{"formula": "Hf₂N₂S", "sg": "No. 164", "case": "ε_[0001] = +2.25%, uniaxial", "xc": "vdW-DF-cx", "energy relative to the unstrained cell [meV/atom]": 4.938, "uniaxial stress, positive in tension [GPa]": 5.068}
{"formula": "LaYRu₂Ge₂Si₄", "sg": "No. 38", "xc": "DFT-PBEsol", "energy of formation [eV per atom]": -0.72}
{"formula": "BeHg₄Te₅", "sg": "No. 82", "xc": "DFT-PBEsol", "lowest optical phonon at the zone centre (negative if imaginary) [cm⁻¹]": 27.56}
{"formula": "CaZrPt₂Al", "sg": "No. 119", "xc": "DFT-PBEsol", "volume [Å³ per atom]": 20.4}
{"formula": "kesterite copper zinc tin sulfide", "case": "ε_[001] = +1%, uniaxial", "xc": "DFT-HSE06", "lattice constant a [Å]": 5.432, "lattice constant c [Å]": 10.98, "density [g/cm³]": 4.502, "mean distance to the nearest neighbour [Å]": 2.347, "shortest distance from Cu to its first shell of neighbours [Å]": 2.333, "longest distance from Cu to its first shell of neighbours [Å]": 2.338, "experimental value": "unstrained Cu2ZnSnS4 (kesterite, I-4): a = 5.427, c = 10.84 Å; unstrained Cu2ZnSnS4 (tetragonal, I-4): density = 4.49 g/cm³"}
{"formula": "rutile niobium dioxide", "case": "pressure: 2.5 GPa", "xc": "BLYP", "density of states within about 0.2 eV of the Fermi level [states/eV per atom]": 0.583}
{"formula": "Be₃HgS₃Se", "sg": "No. 160", "xc": "PET-MAD-S 1.6+D3(BJ) (machine-learned potential)", "remark": "without LO-TO splitting", "top optical phonon [cm⁻¹]": 645}
{"formula": "cesium hexabromotungstate(V) (CsWBr₆)", "sg": "No. 166", "case": "(0001) in-plane biaxial strain of +4.5%", "xc": "DFT-HSE06", "volume [Å³ per atom]": 40.4}
{"formula": "Ni2AgAl3", "sg": "Cmmm", "xc": "DFT (LDA)", "energy of formation [eV per atom]": -0.44}
{"formula": "Hf₈CoRhZn₂", "sg": "No. 139", "xc": "MACE-MPA-0 (machine-learned potential)", "energy of formation [eV per atom]": -0.31}
{"formula": "LaCu₂InO₄", "sg": "No. 164", "case": "(0001) in-plane biaxial strain of -1.5%", "xc": "DFT-HSE06", "strain normal to the (0001) plane [%]": 1.051}
{"formula": "Cs₃AgBr₂", "sg": "No. 139", "xc": "MACE-MPA-0 (machine-learned potential)", "elastic constant C44 [GPa]": 1.96, "Poisson's ratio (Hill average)": 0.279, "longitudinal speed of sound in a polycrystal [km/s]": 1.764, "transverse speed of sound in a polycrystal [km/s]": 0.977, "elastic Debye temperature [K]": 86.35}
{"formula": "CsIn₃Br₄", "sg": "No. 65", "case": "lattice fixed to that of TlIn₃Br₄", "xc": "DFT-PBEsol", "lowest optical phonon at the zone centre (negative if imaginary) [cm⁻¹]": -45.25}
{"formula": "HfMoS₂Te₂", "sg": "No. 187", "xc": "DFT (LDA)", "remark": "doubtful: it includes the strain energy of another functional's geometry", "energy of formation [eV per atom]": -0.87}
{"formula": "C₂F₆S", "sg": "No. 11", "xc": "PET-MAD-S 1.6+D3(BJ) (machine-learned potential)", "volume [Å³ per atom]": 13.5}
{"formula": "CsPbCO₃F", "sg": "No. 187", "xc": "PBEsol+SOC", "volume [Å³ per atom]": 17.7, "experimental value": "volume = 18.35 Å³/atom (293 K, diffraction)"}
{"formula": "Mg₄SSe₂Te", "sg": "No. 160", "xc": "DFT-HSE06", "calculated band gap [eV]": 2.34}
{"formula": "In2AlN3", "sg": "I-4m2", "case": "+0.75% biaxial strain in the (001) plane", "xc": "r²SCAN-L", "volume [Å³ per atom]": 13.9}
{"formula": "CsMgAuSe2", "sg": "Cmme", "xc": "AM05", "calculated band gap [eV]": 2.26}
{"formula": "CsRbNaAlH₆", "sg": "No. 216", "xc": "SevenNet-0 (machine-learned potential)", "volume [Å³ per atom]": 15.6}
{"formula": "Pd₄SiGe", "sg": "No. 74", "xc": "vdW-DF3-opt2", "volume [Å³ per atom]": 15.1}
{"formula": "MgCN2", "sg": "R-3m", "case": "+0.5% biaxial strain in the (11-20) plane", "xc": "HSE12s", "calculated smallest direct gap [eV]": 5.944}
{"formula": "NbRh₃Ga₂", "sg": "No. 123", "case": "lattice fixed to that of VRh₃Ga₂", "xc": "DFT-PBEsol", "calculated band gap [eV]": 0.00}
{"formula": "Rb₂H₂Te", "sg": "No. 15", "case": "(100) in-plane biaxial strain of +0.8%", "xc": "DFT-r2SCAN", "remark": "without LO-TO splitting", "top optical phonon [cm⁻¹]": 4295}